VS (Cmcm, No. 63) by r2SCAN meta-GGA -> largest spin moment within a sphere 2.22 μB, best other order less best altermagnet -189 meV per magnetic atom
CeTeCl (P4/nmm, No. 129) by r²SCAN+rVV10 -> largest spin moment within a sphere 1.01 μB
Co<sub>3</sub>RuAl<sub>4</sub> (P4/mmm, No. 123) by r2SCAN meta-GGA -> largest spin moment within a sphere 0.67 μB
CaFeSi3 (I4mm) by r2SCAN meta-GGA -> largest spin moment within a sphere 0.87 μB
Y<sub>3</sub>Fe<sub>7</sub>Si<sub>2</sub> (R-3m, No. 166) by r2SCAN meta-GGA -> largest spin moment within a sphere 2.71 μB
Bi<sub>2</sub>MnSbO<sub>8</sub> (Cmmm, No. 65) by r²SCAN+U -> largest spin moment within a sphere 3.56 μB
Ba3Ti2VO9 (C2/m) by r²SCAN+U -> largest spin moment within a sphere 0.78 μB
TaCo<sub>3</sub>Ga<sub>2</sub> (P4/mmm, No. 123) by r2SCAN meta-GGA -> largest spin moment within a sphere 1.30 μB
Fe<sub>2</sub>Al<sub>5</sub> (P6<sub>3</sub>/mmc, No. 194) by r2SCAN meta-GGA -> largest spin moment within a sphere 1.89 μB, best other order less best altermagnet -94 meV per magnetic atom
Y<sub>6</sub>AgIn (I4/mmm, No. 139) by r2SCAN meta-GGA -> largest spin moment within a sphere 0.39 μB
GdS (Fm-3m, No. 225) by r2SCAN meta-GGA -> largest spin moment within a sphere 7.03 μB
half-Heusler GdNiBi by r2SCAN meta-GGA -> largest spin moment within a sphere 7.06 μB
GdPt2Si2 (P4/nmm) by r2SCAN meta-GGA -> largest spin moment within a sphere 7.09 μB
MnTiTaO<sub>6</sub> (P4<sub>2</sub>nm, No. 102) by r²SCAN+U -> largest spin moment within a sphere 3.38 μB, best other order less best altermagnet -14 meV per magnetic atom
B35 FeGe by r2SCAN meta-GGA -> largest spin moment within a sphere 2.34 μB [experimental value: ordered moment = 1.6 μB (single crystal, for Fe, 4.2 K, single-crystal neutron diffraction)]
CrTeCl (P3m1, No. 156) by r²SCAN+rVV10 -> largest spin moment within a sphere 3.09 μB